According to r2SCAN meta-GGA, Ga2BSbAs2 in P3m1 (remark: without LO-TO splitting) has a top optical phonon of 605 cm-1. At the AM05 level, TiPdGe2 in Pmn2_1 shows a volume of 16 Å³/atom. At the DFT-LDA level, Hf3MoN4 in Pmn2_1 shows a lattice constant a of 5.693 Å, a lattice constant b of 5.970 Å, a lattice constant c of 5.156 Å, a density of 13.03 g/cm³, a mean distance to the nearest neighbour of 2.209 Å and a shortest distance from Mo to its first shell of neighbours of 2.199 Å. At the DFT-LDA level, TiTaO4 in I-4m2 (uniaxial [100] strain of +3%) shows a density of states within about 0.2 eV of the Fermi level of 0.527 states/eV per atom, a spin polarisation near the Fermi level of 37.30 % and a largest spin moment on one atom of 0.356 μB. According to PET-OMAD-S (machine-learned potential), Tl3AsSe2S in Cm (uniaxial [001] strain of -0.8%) has an energy relative to the unstrained cell of 0.126 meV/atom and a uniaxial stress, positive in tension of -0.179 GPa. At the HSE06@PBE level, LaAgO2 in P6_3/mmc shows a computed smallest direct gap of 4.375 eV. At the PBE+U level, GdAgTi2O6 in Pmc2_1 shows a net moment of 0.7 μB/atom. At the DFT (PBEsol) level, Ge3SiO8 in R-3 (-0.8% uniaxial strain along [1-100]) shows a mean electron mass of 0.21 m_e. At the r2SCAN meta-GGA level, MnPt5Ni6 in P4/mmm (+2% biaxial strain in the (001) plane) shows a lattice constant a of 2.771 Å, a lattice constant c of 20.46 Å, a density of 14.61 g/cm³, a mean distance to the nearest neighbour of 2.582 Å, a shortest distance from Pt to its first shell of neighbours of 2.599 Å and a longest distance from Pt to its first shell of neighbours of 2.771 Å. At the DFT (PBE) level, ScAlN2 in C2/m shows a lowest optical phonon at the zone centre (negative if imaginary) of 196.1 cm⁻¹, a mean electronic relative permittivity of 6.302 and a long-wavelength refractive index (mean over directions) of 2.510. At the DFT (PBEsol) level, anatase-type zirconia in I4_1/amd (uniaxial [001] strain of -2.25%) shows an energy relative to the unstrained cell of 3.076 meV/atom and a uniaxial stress, positive in tension of -2.915 GPa. At the MEAM (force field) level, Mn2Fe2CoNi3 in P4mm shows a lowest optical phonon at the zone centre (negative if imaginary) of 63.92 cm⁻¹. At the r2SCAN meta-GGA level, NbZr3C2Ge2 in Cmm2 shows a density of states within about 0.2 eV of the Fermi level of 0.482 states/eV per atom. According to PET-OMAD-S+D3(BJ) (machine-learned potential), YAgO2 in P6_3/mmc (biaxial ε∥ = +3.6%, (0001) plane) has an energy relative to the unstrained cell of 23.23 meV/atom and a mean in-plane stress, positive in tension of 6.152 GPa. At the DFT-LDA level, SrCaRu2O6 in I-42m shows a density of states within about 0.2 eV of the Fermi level of 0.745 states/eV per atom, a spin polarisation near the Fermi level of -12.99 % and a largest spin moment on one atom of 0.806 μB. At the DFT (PBEsol) level, CsKCl2 in R-3m shows a volume of 35 Å³/atom. According to DFT (PBEsol), SrCd2F6 in P-3m1 has a volume of 14 Å³/atom. According to PET-OMAD-S (machine-learned potential), TaWAs4 in Cmmm (remark: without LO-TO splitting) has a top optical phonon of 227 cm-1. According to revPBE, FePt2Ni in P4/mmm (uniaxial [001] strain of -2%) has a computed band gap of 0.0 eV. According to HSE06@PBE, alpha-quartz-type beryllium fluoride (+1.5% equibiaxial strain in (0001), other strain components zero) has a computed band gap of 10.6 eV. According to GFN1-xTB (tight binding), ScB3P4 in R3m (at 3 GPa) has a computed band gap of 0.0 eV. At the DFT (PBEsol) level, WMo in Pmm2 (uniaxially strained by +2.4% along [010], zero transverse strain) shows a density of states within about 0.2 eV of the Fermi level of 0.544 states/eV per atom and a uniaxial stress, positive in tension of 10.85 GPa. At the DFT (PBEsol) level, HfZr2TiN4 in Pmm2 (biaxial ε∥ = -2%, (001) plane) shows a density of states within about 0.2 eV of the Fermi level of 0.248 states/eV per atom, an energy relative to the unstrained cell of 17.51 meV/atom and a mean in-plane stress, positive in tension of -12.93 GPa. At the DFT (PBE) level, Cd4SeTe3 in P3m1 (+2% equibiaxial strain in (0001), other strain components zero) (remark: doubtful: the gap is so narrow that the bands may be inverted) shows a mean electron mass of 0.04 m_e. According to DFT (PBEsol), TaMoN2 in Imm2 has a density of states within about 0.2 eV of the Fermi level of 0.341 states/eV per atom and a mean Fermi velocity of 5.095 10⁵ m/s. At the DFT (PBE) level, Mo2RuCoSi2 in Pmmm (biaxial ε∥ = +1.2%, (001) plane) shows a density of states within about 0.2 eV of the Fermi level of 0.676 states/eV per atom, an energy relative to the unstrained cell of 3.958 meV/atom and a mean in-plane stress, positive in tension of 3.336 GPa. According to DFT (PBE), Pt3Pd5Ge8 in Pm (biaxial ε∥ = +1%, (100) plane) has a density of states within about 0.4 eV of the Fermi level of 0.322 states/eV per atom, an energy relative to the unstrained cell of 1.576 meV/atom and a mean in-plane stress, positive in tension of 1.539 GPa. At the r2SCANh level, Al5InN6 in P-3m1 (+3.6% shear strain between [1-100] and [0001]) shows a computed band gap of 4.4 eV. According to SevenNet-l3i5 (machine-learned potential), Ba3Ti2SnO9 in P4/mmm (remark: without LO-TO splitting) has a top optical phonon of 665 cm-1. According to DFT (PBEsol), ZnMn2O4 in I41/amd has a volume of 11 Å³/atom. In the lab, ZnMn2O4 (I41/amd) shows a volume of 10.80 Å³/atom (diffraction). At the DFT (PBEsol) level, ZrTi2N3 in P2/m (uniaxial [010] strain of +2.4%) shows a computed band gap of 0.0 eV. At the DFT (PBEsol) level, an isolated sheet of WVSe2Te2 (+6% uniaxial strain along the shortest lattice vector, other dimensions fixed) shows a mean distance to the nearest neighbour of 2.571 Å, a height between the outermost atoms of 3.807 Å and a shortest distance from W to its first shell of neighbours of 2.502 Å.